First-principles data

Formula	Symmetry	System	experimental value	Functional	Result
Al2Co3Mo3	R32, No. 155	(10-10)-oriented surface, 6.0 Å slab	-	r²SCAN+rVV10	mean density of states in a window of roughly ±0.2 eV centred on E_F 1.066 states/eV per atom
Ti2CrIr2CoGa2	P-4m2	Cu substituting for Cr, 1 in 4	-	r2SCAN	unit-cell edge length a 4.280 angstrom; lattice parameter c 6.066 angstrom; avg. dopant–NN distance (8 neighbors) 2.602 angstrom; change in cell volume per atom -0.012 %
Hg5Mn2	-	(100)-oriented film, thickness: approx. 10 Å	-	r2SCAN	mean density of states in a window of roughly ±0.2 eV centred on E_F 0.409 states/eV per atom; spin polarization ratio near the Fermi energy -21.88 %; maximum site-projected spin moment 4.127 μB
AlAuS2	Ibam, No. 72	-	-	HSE06+D3	atomic volume 21.9 Å³ per atom
BaCuBSe3	C2/m	-	-	PBEsol	calculated E_g 0.60 eV
K2MnCl4Br2	I4/mmm	-	-	DD-RSH-CAM	calculated energy separation between the highest filled and lowest empty states 1.434 eV; maximum site-projected spin moment 3.799 μB
LaVO4	I41/a	(001) surface, 8.9 Å film	-	PBEsol	surface energy per unit area 0.66 J m-2
YBiO3	C2/c	-	YBiO3 (defective fluorite-type cubic, Fm-3m): smallest direct gap 3.6 eV (film, spectroscopic ellipsometry and optical transmission)	r2SCAN	calculated largest energy gap near the Fermi level 3.527 eV; calculated energy separation between the highest filled and lowest empty states 3.527 eV